Calculated properties

W5Ti4 in No. 164, -1% isotropic strain within the (10-10) plane
functional: PET-OMAD-S (machine-learned potential)
mean atomic volume: 15.5 Å³/atom

Sc6MgZnO2 in Fm-3m, +1.6% biaxial strain in the (110) plane
functional: DFT (r2SCAN)
mean atomic volume: 17.6 Å³/atom

AlGaIn2Sb4 in No. 156
functional: r2SCAN+D3(BJ)
mean atomic volume: 31.7 Å³/atom

Fe9Co2Pd in P4/mmm
functional: DFT-PBEsol
mean atomic volume: 11.5 Å³/atom

GaAlMn2 in No. 123
functional: SevenNet-l3i5 (machine-learned potential)
mean atomic volume: 13.3 Å³/atom

CsIF2 in No. 194
functional: DFT (r2SCAN)
mean atomic volume: 32.8 Å³/atom

SrRuO3 (SRO) in No. 74, -2% isotropic strain within the (010) plane
functional: DFT-PBEsol
mean atomic volume: 11.7 Å³/atom
experimental value: unstrained SrRuO3 (Pnma): volume = 12.08 Å³/atom (diffraction)

U4Te3O4 in I4/mmm, +4.5% uniaxial strain along [001]
functional: MACE-MPA-0 (machine-learned potential)
mean atomic volume: 20.9 Å³/atom

CaTe2O5 in No. 15
functional: MACE-MPA-0+D3(BJ) (machine-learned potential)
mean atomic volume: 16.5 Å³/atom
experimental value: CaTe2O5 (P21/c): volume = 16.87 Å³/atom (293 K, diffraction)

ScYS in No. 129
functional: DFT-PBEsol
mean atomic volume: 19.2 Å³/atom

Ta8Si in No. 139
functional: HSE12
mean atomic volume: 17.6 Å³/atom

double perovskite strontium aluminum tantalate in No. 225
functional: PET-OMAD-S (machine-learned potential)
mean atomic volume: 11.7 Å³/atom

Pt3Ge in No. 140, under an applied pressure of 3 GPa
functional: DFT (r2SCAN)
mean atomic volume: 15.1 Å³/atom

MgPb3S3Se in R3m
functional: BLYP
mean atomic volume: 27.4 Å³/atom

GaInAs2 in No. 156, +2.4% isotropic strain within the (10-10) plane
functional: GFN1-xTB (tight binding)
mean atomic volume: 26.0 Å³/atom

Zr2N2Te in Immm, +1% biaxial strain in the (001) plane
functional: SOGGA11
mean atomic volume: 19.6 Å³/atom

V3Se in No. 121, uniaxially strained by +3% along [001]
functional: DFT (r2SCAN)
mean atomic volume: 13.8 Å³/atom

RhCs3Cl6 in No. 148
functional: DFT (r2SCAN)
mean atomic volume: 34.0 Å³/atom

SnRh7 in No. 225
functional: PET-OMat-S (machine-learned potential)
mean atomic volume: 14.7 Å³/atom

AlPt8 in No. 139, uniaxially strained by -2% along [001]
functional: MEAM (force field)
mean atomic volume: 14.8 Å³/atom

Cd6S2Se3Te in No. 8, +1.6% isotropic strain within the (001) plane
functional: DFT (r2SCAN)
mean atomic volume: 29.0 Å³/atom

C2Si3 in No. 74, under an applied pressure of 4.5 GPa
functional: DFT-PBEsol
mean atomic volume: 11.7 Å³/atom

In3Sc4N7 in No. 139, I4/mmm chemical order, 57% hetero-pairs
functional: DFT-PBEsol
mean atomic volume: 11.8 Å³/atom

Cs3SbBr6 in No. 225
functional: DFT (LDA)
mean atomic volume: 43.1 Å³/atom